* tetragonal Fe6AlAsN2 (space group I-42m, #121): PBE volume per atom 10.5 Å^3/atom
* rhombohedral La2FeScO6 (space group R-3, #148), ε_[0001] = -1.5%, uniaxial: PBE (remark: doubtful: the run may have ended in a false, metastable or unconverged electronic or spin state) volume per atom 12.2 Å^3/atom
* tetragonal MoSi2, biaxially strained by +0.75% in the (110) plane: MACE-MPA-0 (machine-learned potential) volume per atom 13.7 Å^3/atom [measured: unstrained MoSi2 (I4/mmm): volume 13.42 Å³/atom (diffraction)]
* In4P2AsN (space group R3m): PBE volume per atom 24.5 Å^3/atom
* trigonal Zn3SiS (space group P3m1, #156): revPBE volume per atom 20.2 Å^3/atom
* orthorhombic Ge3Si7 (space group Imm2, #44), under 4 GPa: PBEsol volume per atom 19.9 Å^3/atom
* ilmenite-type ZnSnO3 (space group R-3): PBE volume per atom 11.9 Å^3/atom
* Se (space group P3121), -2% biaxial strain in the (0001) plane: PBE+D3(BJ) volume per atom 23.7 Å^3/atom [measured: unstrained Se (P3221): volume 27.10 Å³/atom (diffraction)]
* tetragonal Mn2FeCo9 (space group P4/mmm, #123): MEAM (force field) volume per atom 11.2 Å^3/atom
* rhombohedral YSc4N5 (space group R-3m, #166), biaxially strained by +0.8% in the (10-10) plane: PET-MAD-S 1.6 (machine-learned potential) volume per atom 12.1 Å^3/atom
* orthorhombic Sc2InN3 (space group Immm, #71): PBEsol volume per atom 11.7 Å^3/atom
* monoclinic Si (space group C2/m, #12), ε_[100] = +3.6%, uniaxial: Tersoff (force field) volume per atom 21.3 Å^3/atom [measured: unstrained Si (Fd-3m): volume 20.02 Å³/atom (298 K, diffraction)]